r2SCAN+rVV10 gives Bi<sub>2</sub>PtO<sub>6</sub> (space group Pna2<sub>1</sub>, No. 33) a net magnetization of 0.00 Bohr magnetons per atom. r2SCAN+rVV10 gives CuSi2N3 (space group Cmc21) a density of 4.28 g/cc and an atomization energy per atom of 5.62 eV per atom. r2SCAN meta-GGA predicts that LaHfFe<sub>2</sub> (space group I4/mmm, No. 139) has a density of 8.56 g/cc, a formation energy with respect to competing phases of 257 meV per atom, an atomization energy per atom of 4.84 eV per atom and a DOS at the Fermi level of 0.65 per eV per atom. r2SCAN meta-GGA gives ScPd3Ge (space group P21/m) a net magnetization of 0.00 Bohr magnetons per atom. r2SCAN meta-GGA gives the (101) surface of K3VO4 (space group I-42m) (another cut) (remark: perhaps lowered by a distortion) a γ<sub>surf</sub> of 0.59 J m⁻². r2SCAN+rVV10 predicts that LiBiO<sub>2</sub> (space group P4mm, No. 99) has a volume per atom of 14.0 Å^3/atom. Experiment gives LiBiO2 (Ibam) a volume of 14.51 Å³/atom (diffraction). r2SCAN meta-GGA predicts that Hf<sub>6</sub>V<sub>2</sub>Ge (space group P-3m1, No. 164) has a ΔE<sub>f</sub> of -0.10 eV per atom. r2SCAN meta-GGA predicts that TaCo3 (space group I4/mmm) has a ΔE<sub>f</sub> of -0.05 eV per atom. r2SCAN meta-GGA gives the (210) surface of C15 ScNi<sub>2</sub> (ISPIN = 1) a γ<sub>surf</sub> of 2.12 J m⁻². DFT (PBEsol) gives FePd<sub>2</sub>Ge<sub>3</sub> (space group Pnma, No. 62) a density of 9.10 g/cc, a formation energy with respect to competing phases of 30 meV per atom and a DOS at the Fermi level of 0.42 per eV per atom. r2SCAN meta-GGA gives the (111) surface of Th<sub>2</sub>NiC (space group Cmcm, No. 63) (ISPIN = 1) a γ<sub>surf</sub> of 1.07 J m⁻². r2SCAN meta-GGA predicts that Ti3Fe2N2 (space group I4/mmm) has a ΔE<sub>f</sub> of -1.08 eV per atom. r2SCAN+U predicts that NaTlRhMo<sub>2</sub>O<sub>3</sub>(PO<sub>4</sub>)<sub>3</sub> (space group P-1, No. 2) has a density of 4.70 g/cc and a formation energy with respect to competing phases of 43 meV per atom. r2SCAN meta-GGA gives Ag2PdAl (space group P2/m) a ΔE<sub>f</sub> of -0.40 eV per atom. r2SCAN meta-GGA gives Sc<sub>3</sub>O<sub>4</sub> (space group Fd-3m, No. 227) a density of 3.80 g/cc, a formation energy with respect to competing phases of 107 meV per atom, an atomization energy per atom of 6.92 eV per atom and a DOS at the Fermi level of 0.48 per eV per atom. r2SCAN meta-GGA gives Cs8TeSe3 (space group Pm) a shear modulus μ of 5 GPa and a Young modulus of 13 GPa.